DFT results

C10H12As2 (space group P-1); optB86b-vdW (remark: doubtful: it includes the strain energy of another functional's geometry); enthalpy of formation: 0.07 eV/atom
tetragonal LaFe4Al8 (space group I4/mmm, No. 139), (001) in-plane biaxial strain of -2.25%; r2SCAN+rVV10 (remark: doubtful); ΔE vs. the undeformed cell: 13.89 meV per atom; mean in-plane stress (negative in compression): -6.713 GPa
SnPSe (space group Pnna); r2SCAN+rVV10; average volume per atom: 27.7 Å3/atom
rhombohedral K4BeAsP (space group R3m, No. 160); HSE06 hybrid DFT; electron effective mass: 0.29 m₀
monoclinic CsAgAu2Se2 (space group C2/m, No. 12), (001) in-plane biaxial strain of +1.6%; r2SCAN meta-GGA; orientationally averaged effective hole mass (harmonic average): 0.502 m₀; ΔE vs. the undeformed cell: 0.812 meV per atom; mean in-plane stress (negative in compression): 0.249 GPa
cubic CoPt7 (space group Fm-3m, No. 225); DFT (PBEsol); lowest ω_opt(Γ) (< 0 if imaginary): 76.85 cm⁻¹
trigonal YFe2O6 (space group P-31m, No. 162); DFT (PBEsol); largest local spin magnetic moment μ_spin: 1.925 μB
tetragonal PbSnSeTe (space group P4mm, No. 99), [001] axis strained uniaxially by +1.5%; DFT (PBEsol); average volume per atom: 30.4 Å3/atom
trigonal Al3BN2P2 (space group P3m1, No. 156); vdW-DF2; average volume per atom: 13.8 Å3/atom
As2S3 (space group P21/m), on the lattice of Sb2S3; r2SCAN+D3(BJ) (remark: doubtful); E_onset (α = 10 μm⁻¹): 1.173 eV
cubic DyNi2Pb (space group Fm-3m, No. 225); DFT-LDA; magnetic moment: 1.34 μB/atom
monoclinic Sr2LuBiO6 (space group C2/m, No. 12), (010) in-plane biaxial strain of +0.8%; HSE06 hybrid DFT; d_max from Lu to its first coordination shell: 2.232 angstrom; lattice strain Δd/d0 of the (010) planes: -0.539 %
monoclinic Mo3Ni2AgAl15 (space group Cm, No. 8); EAM (force field) (remark: doubtful: it relaxed to a cell whose proportions differ from the given one's by over 8%; without LO-TO splitting); highest Γ-point phonon frequency: 285 cm⁻¹
MgLu3Rh3Zn2 (space group Amm2); HSE06 hybrid DFT (remark: doubtful: it includes the strain energy of another functional's geometry); enthalpy of formation: -0.81 eV/atom
triclinic FePt3Ni2 (space group P-1, No. 2), P-1-ordered; DFT (PBEsol); magnetic moment: 0.88 μB/atom
Sr3LaRuZnO8 (space group Amm2); TM; largest local spin magnetic moment μ_spin: 1.914 μB
hexagonal Hf3Ti3CoSeS (space group P-6, No. 174), (0001) in-plane biaxial strain of +0.8%; r2SCAN+SOC; DOS near EF (about ±0.2 eV): 0.555 states/eV per atom; ΔE vs. the undeformed cell: 1.976 meV per atom; mean in-plane stress (negative in compression): 1.866 GPa
PbZnOTe (space group P63mc); GW (G₀W₀@PBEsol); computed energy gap: 1.53 eV
orthorhombic La4Sc4Ge4CN (space group Cmmm, No. 65), uniaxially strained by +2.4% along [100], zero transverse strain; PET-OMat-S (machine-learned potential); ΔE vs. the undeformed cell: 7.017 meV per atom; axial stress under uniaxial loading (tensile positive): 3.982 GPa
monoclinic C12H24MnN6O2S4 (space group P21/c, No. 14); r2SCAN+D3(BJ); lattice constant a: 10.92 angstrom; length of lattice vector b: 7.220 angstrom; c lattice constant: 13.79 angstrom; mass per unit volume: 1.532 g/cm^3; avg. NN distance rNN: 1.171 angstrom; lattice angle β of the conventional cell: 111.2 degrees; vs lab value: a = 11.189, b = 7.351, c = 13.827 Å (single crystal, 198 K, single-crystal X-ray diffraction, on the paper's own axes)
rhombohedral Ti3MoC3N (space group R3m, No. 160); DFT (PBEsol); lowest ω_opt(Γ) (< 0 if imaginary): 140.6 cm⁻¹
Zn2HgTe3 (space group P1); DFT (PBEsol); enthalpy of formation: -0.20 eV/atom
MnGeN2 (space group P63/mmc); HISS; average volume per atom: 10.5 Å3/atom
tetragonal LaOs2Hg2C (space group P4/mmm, No. 123), keeping the LaOs2Zn2C lattice; r2SCAN meta-GGA; computed energy gap: 0.00 eV